DFT results

BiO6Pb2Sc (Fm-3m)
functional: HSE06
calculated band gap Eg: 3.58 eV

As2C2F12N2Te4 (P21/c), under 4 GPa
functional: HSE06+D3(BJ)
calculated band gap Eg: 1.99 eV

Cs2HgSe2 (C2/m), on the lattice of Cs2HgPo2
functional: HSE06
remark: doubtful: a control may not isolate what it is meant to, or may not be quite as described
calculated band gap Eg: 2.76 eV
measured: unstrained Cs2HgSe2 (Pbam): band gap 2.9 eV (powder, diffuse reflectance)

BaGe2PdSi (I4mm)
functional: r²SCAN
calculated band gap Eg: 0.00 eV